Computed values

GGA-PBE run on Al3Ga2InN6 in P3m1, No. 156, Va(Ga)× defect (site 1 of 2), relative to the pure elements, supercell of 48 atoms finished: defect formation energy = 6.7 eV
DFT-LDA run on TiGeSi in Fdd2, No. 43, Zr(Ti) defect, 25% Zr-doped finished: density of states within about 0.4 eV of the Fermi level = 0.359 states/eV per atom
HSE06@PBE run on ordered Si0.5Sn0.5(0001) surface in P-6m2, No. 187, H-terminated 20.9 Å slab finished: theoretical band gap = 0.7 eV
GGA-PBEsol run on tetragonal lanthanum vanadate(110) surface, film thickness 10.5 Å finished: theoretical band gap = 2.9 eV; vs experiment: LaVO4 (P21/c): optical gap = 3.4 eV (roughly, from a Tauc plot that assumes an indirect gap, at room temperature, by diffuse reflectance, on a polycrystal)
r²SCAN run on Ca3AsPO8 in R3m (remark: doubtful) finished: hole mass (harmonic mean over directions) = 2.319 m_e
r2SCAN+rVV10 run on GeSnSTe in Amm2, No. 38, ultrathin sheet, 3L (remark: doubtful) finished: work function = 4.5 eV
SevenNet-0 (machine-learned potential) run on 2H-aluminum nitride, Va(Al)× defect, 36-atom simulation cell, Al-rich chemical potentials finished: defect formation energy = 9.4 eV
GGA-PBE run on face-centered cubic platinum, N(i)× defect, calculated in a cell of 27 atoms finished: density of states within about 0.4 eV of the Fermi level = 1.231 states/eV per atom
PBE+D3(BJ) run on MoWO2S2 in P-6m2, No. 187, In(Mo) defect, biaxially strained by -1% in the ordered crystal's own (0001) plane, 1 out of 4 (remark: doubtful) finished: density of states within about 0.4 eV of the Fermi level = 0.260 states/eV per atom
GGA-PBE run on MnPTe3, sheet finished: density of states within about 0.4 eV of the Fermi level = 0.470 states/eV per atom, spin polarisation near the Fermi level = 27.61 %, largest spin moment on one atom = 3.948 μB
r²SCAN run on GeBi2S2Te2(10-11) surface in R-3m, No. 166, film thickness 3.5 Å (remark: doubtful) finished: theoretical band gap = 0.0 eV
r²SCAN run on Na3As-type lithium phosphide(10-10) surface, film thickness 14.6 Å finished: electron affinity = 3.3 eV